Compound	Symmetry	System	Functional	Result	observed
CdZnO2	P3m1	-1% uniaxial strain along [1-100]	DFT (r2SCAN)	volume per atom 14 Å³ per atom	-
NiBi2O6	Pnnm	-	DFT (r2SCAN)	near-Fermi-level density of states (DOS, window half-width ≈ 0.4 eV) 0.273 states/eV per atom	-
vanadium monosulfide	Pnma	+1.6% uniaxial strain parallel to [100]	DFT (r2SCAN)	lattice constant a 5.941 Å; lattice parameter c 5.724 Å; volumetric mass density 5.074 g cm⁻³; nearest-neighbor distance averaged over all atoms 2.332 Å; minimum distance from V to its nearest neighbors 2.332 Å; maximum distance from V to its first-shell neighbors 2.523 Å	VS (Pnma): a = 5.854, b = 3.31, c = 5.825 Å (diffraction, on the paper's own axes); unstrained VS (phase not stated): density = 4.89 g/cm³
MnFeZrGe2	I-4m2	under biaxial strain of +3% in the (110) plane	DFT-PBEsol	near-Fermi-level density of states (DOS, window half-width ≈ 0.2 eV) 0.703 states/eV per atom; spin polarization near EF -18.96 %; maximum site-projected spin moment 2.434 μ_B; mean biaxial stress (tension positive) 8.098 GPa	-